First-principles data

MoAl5 [P6_322, #182] | GGA-PBEsol | volume 15 Å³ per atom [experiment: volume 15.43 Å³/atom (diffraction)]
(001) Nb2HfO6 surface [P4_2/mnm, #136], 9.0 Å film | GGA-PBEsol | surface energy σ 1.1 J/m^2